CaGa5 [P6/mmm], (21-32) surface by r2SCAN+rVV10 → surface energy 0.64 J/m2
B2 TiCo [Pm-3m] by DFT (r2SCAN) → energy of formation -0.41 eV/atom; vs observed: formation enthalpy -82.6 kJ/mol (298 K, direct synthesis calorimetry)
triclinic Ag16Cd7Ge8WTe8Se24 [P1] by r2SCAN+rVV10 → density 5.91 g/cm³, energy above competing phases 89 meV/atom, cohesive energy 3.14 eV/atom
dolomite-type SrSn(BO3)2, (10-14) slab by r2SCAN+rVV10 (remark: about 0.9 eV more on a face of like energy) → semilocal electron affinity 2.38 eV, semilocal ionisation energy 7.02 eV
Co6Ga5Ge [Cmmm] by DFT (r2SCAN) → volume 11.7 Å³/atom
perovskite GdNiO3 [Pnma] by DFT (r2SCAN) → density 8.16 g/cm³, energy above competing phases -68 meV/atom, cohesive energy 5.90 eV/atom
tetragonal Zr2N [P4_2/mnm], (221) slab by DFT (r2SCAN) → work function 3.15 eV
tetragonal Pb3SnTe4 [P4/mmm], Fe in an interstitial position (Fe_{i}) by r2SCAN+rVV10 → binding energy of one added Fe atom -1.92 eV, volume that one added Fe atom takes up 18.7 Å³, change of the cell's net moment with one Fe atom added 2 μB
trigonal TlInS [P31m] by r2SCAN+rVV10 → bulk modulus 30 GPa
Hg8Cd3TaTe8S4 [Cm] by r2SCAN+rVV10 → energy of formation -0.23 eV/atom
orthorhombic TlBa3I7 [Cmcm] by hybrid DFT (HSE06) → computed least direct gap 4.26 eV, computed band gap with spin-orbit coupling 3.83 eV
triclinic Pb16CuZr12Ti3O48 [P1], (010) slab by DFT (r2SCAN) → surface energy 1.09 J/m2